Simulation summary

| formula | symmetry | theory | average volume per atom [Å3/atom] | experimental value |
|---|---|---|---|---|
| Ag2I3 | R-3c | PET-OMAD-S (machine-learned potential) | 30.2 | - |
| tetragonal PtS | #84 | PET-OMAD-S (machine-learned potential) | 16.8 | PtS (P42/mmc): volume 18.36 Å³/atom (diffraction) |
| MgO | Fm-3m | PBE+D3(BJ) | 9.3 | volume 9.35 Å³/atom (300 K, diffraction) |
| tetragonal PbHfO2S | #123 | r²SCAN | 17.2 | - |